Computed values

crystal & space group & experiment & functional & remark & result \\
\hline
monoclinic CuSc$_4$O$_7$ & C2/m & - & DFT (r2SCAN) & - & density 4.478 g/cm^3; average nearest-neighbor distance 2.016 Å; unit-cell edge length a 11.48 Å; lattice parameter b 3.685 Å; unit cell dimension c 8.275 Å; ∠(a, c) of the conventional cell 131.2 deg \\
rhombohedral HfZnO$_3$ & R$\bar{3}$c & - & hybrid DFT (HSE06) & - & density 8.262 g/cm^3; average nearest-neighbor distance 1.959 Å; unit-cell edge length a 5.313 Å; unit cell dimension c 14.40 Å; mean distance between the hafnium site and the 6 closest atoms 2.079 Å \\
trigonal Ti$_2$HfSe$_6$ & P$\bar{3}$1c & - & r2SCAN+D3(BJ) & - & density 6.019 g/cm^3; average nearest-neighbor distance 2.571 Å; unit-cell edge length a 6.260 Å; unit cell dimension c 12.16 Å \\
orthorhombic Ca$_2$GeSe$_4$ & Cmmm & - & DFT (r2SCAN) & - & density 3.992 g/cm^3; average nearest-neighbor distance 2.707 Å; unit-cell edge length a 8.540 Å; lattice parameter b 11.69 Å; unit cell dimension c 3.906 Å; mean distance between the germanium site and the 6 closest atoms 2.634 Å \\
monoclinic AlCu$_4$Rh$_2$ & C2/m & - & DFT (PBEsol) & - & density 9.305 g/cm^3; average nearest-neighbor distance 2.495 Å; unit-cell edge length a 10.61 Å; lattice parameter b 2.731 Å; unit cell dimension c 6.377 Å; ∠(a, c) of the conventional cell 109.9 deg \\
rhombohedral In$_3$Rh$_4$Sc & R$\bar{3}$m & - & DFT (r2SCAN) & - & density 10.14 g/cm^3; average nearest-neighbor distance 2.752 Å; unit-cell edge length a 4.534 Å; unit cell dimension c 22.10 Å; avg. 1NN shell distance (In site) 2.913 Å \\
tetragonal Al$_3$Ru$_2$Nb & P4/mmm & - & DFT (r2SCAN) & - & density 7.227 g/cm^3; average nearest-neighbor distance 2.593 Å; unit-cell edge length a 2.983 Å; unit cell dimension c 9.711 Å; mean distance between the ruthenium site and the 8 closest atoms 2.555 Å \\
tetragonal Mn$_2$Ni$_5$Sb & I4/mmm & - & DFT (r2SCAN) & - & density 8.919 g/cm^3; average nearest-neighbor distance 2.544 Å; unit-cell edge length a 3.685 Å; unit cell dimension c 14.39 Å; mean distance between the nickel site and the 12 closest atoms 2.590 Å \\
monoclinic TeSeO$_4$ & C2 & TeSeO4 (Cc): density 4.927 g/cm³ (X-ray diffraction) & rev-vdW-DF2 & - & density 4.814 g/cm^3; average nearest-neighbor distance 1.817 Å; unit-cell edge length a 13.67 Å; lattice parameter b 7.894 Å; unit cell dimension c 9.717 Å; ∠(a, c) of the conventional cell 134.6 deg \\
trigonal ordered Sn$_{1.75}$Si$_{0.25}$C & P3m1 & - & DFT (r2SCAN) & doubtful & density 5.744 g/cm^3 \\
tetragonal InPt$_2$Zr & P4$_2$/mmc & - & DFT (r2SCAN) & - & density 13.41 g/cm^3; average nearest-neighbor distance 2.842 Å \\
rhombohedral ordered In$_{0.8}$Al$_{0.2}$P$_{0.2}$Sb$_{0.8}$ & R3m & - & DFT (r2SCAN) & - & density 5.197 g/cm^3; average nearest-neighbor distance 2.720 Å; unit-cell edge length a 4.485 Å; unit cell dimension c 55.25 Å; mean distance between the aluminum site and the 4 closest atoms 2.655 Å \\
rhombohedral CrCaF$_6$ & R$\bar{3}$ & a = 5.336, c = 14.153 Å & DFT (r2SCAN) & - & density 2.991 g/cm^3; average nearest-neighbor distance 1.879 Å; unit cell dimension c 14.23 Å; mean distance between the calcium site and the 6 closest atoms 2.262 Å \\
cubic ordered Co$_2$FeSn$_{0.25}$Si$_{0.75}$ & Pm$\bar{3}$m & - & DFT (r2SCAN) & - & density 8.066 g/cm^3; average nearest-neighbor distance 2.427 Å; unit-cell edge length a 5.696 Å; mean distance between the tin site and the 8 closest atoms 2.546 Å \\
orthorhombic BPH$_5$Br & Cmc2$_1$ & - & HSE06+D3 & - & density 1.803 g/cm^3; average nearest-neighbor distance 1.407 Å; unit-cell edge length a 7.734 Å; lattice parameter b 6.555 Å; unit cell dimension c 9.211 Å; mean distance between the phosphorus site and the 3 closest atoms 1.401 Å \\
hexagonal ordered Ba$_{0.5}$Sr$_{0.5}$PtSi & P$\bar{6}$m2 & - & DFT (r2SCAN) & - & density 7.602 g/cm^3; average nearest-neighbor distance 2.740 Å; unit-cell edge length a 4.148 Å; unit cell dimension c 39.36 Å; mean distance between the platinum site and the 3 closest atoms 2.395 Å \\